Rb2MnS2 (Ibam): calculated and measured properties

Volume
- calculated, DFT (PBE): 30.45 Å³/atom
- calculated, r²SCAN+rVV10: 28.69 Å³/atom
- calculated, DFT (PBEsol): 28.37 Å³/atom
- calculated, SevenNet-l3i5 (machine-learned potential): 30.42 Å³/atom
- calculated, PET-OMat-S (machine-learned potential): 30.45 Å³/atom
- calculated, r2SCAN meta-GGA: 29.42 Å³/atom
- expt.: 29.44 Å³/atom (diffraction)